DFT results

In the lab, unstrained Ge3Bi2Te6 (R3m) shows a volume of 28.37 Å³/atom (diffraction). Ge$_3$Bi$_2$Te$_6$ [No. 160] (+0.5% biaxial strain parallel to (0001)) was studied in DFT-LDA, where its mean atomic volume equals 29.2 Å3/atom.
In the lab, unstrained Si3N4 (P31c) shows a volume of 10.49 Å³/atom (diffraction). alpha-Si3N4 [P31c] (+1.5% uniaxial strain along [1-100]) was studied in DFT (PBEsol), where its mean atomic volume equals 10.6 Å3/atom.
When Ca2CuO2Cl2 (I4/mmm) is measured, the volume is 15.99 Å³/atom (diffraction). calcium copper oxychloride (Ca$_2$CuO$_2$Cl$_2$) [No. 139] was studied in DFT (PBE), where its mean atomic volume equals 16.6 Å3/atom.
Sr$_2$FeP$_2$O$_8$ [No. 12] was studied in PBE+U, where its mean atomic volume equals 15.0 Å3/atom.